formula, space group, experiment, functional, remark, result
NaBrO2·3H2O, P-1, -, HSE, -, calculated E_g (direct) 3.98 eV; calculated fundamental gap including spin–orbit effects 3.86 eV
monoclinic KCd4V3O12, Cc, -, HSE, -, calculated E_g (direct) 4.09 eV; calculated fundamental gap including spin–orbit effects 3.97 eV
monoclinic C14H15BrO, P21, -, HSE, -, calculated E_g (direct) 4.25 eV; calculated fundamental gap including spin–orbit effects 4.25 eV
CsCl-type BaSe, -, "BaSe (Fm-3m): band gap 3.6 eV; BaSe (phase not stated): smallest direct gap 3.66 eV (2 K, at X)", HSE, -, calculated E_g (direct) 2.25 eV; calculated fundamental gap including spin–orbit effects 2.04 eV
tetragonal Ba3EuBr4F4, P4mm, -, HSE, -, calculated E_g (direct) 3.32 eV
Li2CeHgSe4, P2/m, -, r²SCAN, -, calculated E_g (direct) 0.38 eV; calculated fundamental gap including spin–orbit effects 0.26 eV
tetragonal NaCaHCl2, P4/nmm, -, HSE, -, calculated E_g (direct) 5.28 eV; calculated fundamental gap including spin–orbit effects 5.28 eV
triclinic C10H9Cl2NO3, P-1, -, HSE, -, calculated E_g (direct) 3.11 eV; calculated fundamental gap including spin–orbit effects 3.10 eV
6H hexagonal perovskite RbMgCl3, -, -, HSE, -, calculated E_g (direct) 6.32 eV; calculated fundamental gap including spin–orbit effects 6.31 eV
tetragonal CsRbOsO4, I-4, -, HSE, -, calculated E_g (direct) 3.06 eV; calculated fundamental gap including spin–orbit effects 2.83 eV; calculated minimum direct band gap with spin-orbit coupling 2.93 eV
trigonal SmYGeBr2, P3m1, -, HSE, 4f levels left out, calculated E_g (direct) 0.87 eV
monoclinic C6H11N3O3, P21, -, r2SCAN+rVV10, -, calculated E_g (direct) 5.20 eV
monoclinic Ca3Ga2P4, C2/c, -, HSE, -, calculated E_g (direct) 1.79 eV; calculated fundamental gap including spin–orbit effects 1.67 eV
rhombohedral Ag2CdGeCl6, R3, -, HSE, -, calculated E_g (direct) 3.90 eV; calculated fundamental gap including spin–orbit effects 3.62 eV
orthorhombic C10H8N2O5, Ima2, -, r2SCAN+rVV10, -, calculated E_g (direct) 1.38 eV
monoclinic RaSe2, C2/c, -, HSE, -, calculated E_g (direct) 1.80 eV; calculated fundamental gap including spin–orbit effects 1.69 eV; calculated minimum direct band gap with spin-orbit coupling 1.73 eV